Simulation summary

Crystal  Space group  measured  Theory  Atomic volume [Å³ per atom]
In2PSb  R3m  -  DFT (PBEsol)  29.9
rhombohedral graphite (C)  R-3m  volume = 8.74 Å³/atom (diffraction)  rVV10  8.9
K3O2S  P3  -  DFT (PBE)  23.2
litharge (lead(II) oxide)  -  volume = 19.63 Å³/atom (78 K, diffraction)  rev-vdW-DF2  20.5
Co2MoSi2V  Pmn21  -  DFT (PBEsol)  12.0
alpha-tin  -  volume = 34.19 Å³/atom (diffraction)  GFN1-xTB (tight binding)  34.4
lithium fluoride  -  volume = 8.17 Å³/atom (diffraction)  SevenNet-l3i5 (machine-learned potential)  8.5
zinc blende mercury selenide  -  volume = 28.15 Å³/atom (diffraction)  PET-OMat-S (machine-learned potential)  30.8
Pt2Se3Te  P2/m  -  DFT-LDA  21.1
Al2As2Ga4P3Sb  Cm  -  GFN1-xTB (tight binding)  23.3
Bi2MgSn  R3m  -  DFT (PBE)  38.5
AlGaInO6Sc  Cm  -  DFT (PBE)  12.3
SrCaPBr  P4/mmm  -  PET-OMAD-S+D3(BJ) (machine-learned potential)  26.0
cubic perovskite barium zirconate  -  volume = 14.73 Å³/atom (diffraction)  SCAN  14.8
pyrite-type nickel diarsenide  -  volume = 16.01 Å³/atom (diffraction)  PET-OMat-S (machine-learned potential)  16.2
Ge5Si6Sn  P31m  -  PET-OMat-S (machine-learned potential)  22.9